DFT results

TaNi6In (P4/mmm), Co(Ni) defect (next to 2 In, 8 Ni and 2 Ta), 1-in-24 replacement; PBEsol; ΔE_sub 0.42 eV
CsAlBiH (P3m1); PBEsol; modulus of rigidity (Hill average) 14.37 GPa; polycrystalline Young's modulus (Hill) 35.94 GPa; elastic constant C11 58.18 GPa; elastic constant C12 18.34 GPa; elastic constant C13 12.03 GPa; elastic constant C33 29.41 GPa
HfBC (P-6m2); r²SCAN; mass density 11.91 g/cc; mean NN distance 1.972 Å; mean bond length at the B site for 3-fold coordination 1.689 Å; mean bond length at the C site for 3-fold coordination 1.689 Å
ordered Sc2S2.5Se0.5 (C2/m), Ca(Sc) defect (next to 5 S and 1 Se), 6.25% Ca doping; HSE06; computed widest gap in the density of states around EF 0.734 eV; computed energy of the lowest unoccupied state relative to the highest occupied state 0.000 eV
ordered In0.25Al0.25Ga0.5As0.5Sb0.5 (Cm); r²SCAN; hole eff. mass (directional harmonic avg.) 0.137 m_e; modulus of rigidity (Hill average) 34.00 GPa; polycrystalline Young's modulus (Hill) 85.46 GPa; enthalpy of mixing ΔH_mix from the Cm end members InAl3As2Sb2 and InGa3As2Sb2 -8.121 meV/atom; Poisson's ratio (Voigt–Reuss–Hill average) 0.257; Vickers hardness predicted by an empirical model 5.134 GPa
RbMoPO5Cl (P4/nmm); r²SCAN; maximum site-projected spin moment 0.889 Bohr magnetons [measured: ordered moment 0.53 μB (for Mo, at 1.5 K, by neutron diffraction, on a powder)]
Lu2Si2O7 (P21/c); HISS; computed electronic band gap 7.60 eV [measured: Lu2Si2O7 (C2/m): optical gap 7.15 eV (10 K, exciton peak in synchrotron VUV luminescence excitation)]
(100)-oriented Pb3Sn2Se5 surface (Immm), slab thickness = 8.5 Å; r²SCAN; γ_surf 0.23 J/m^2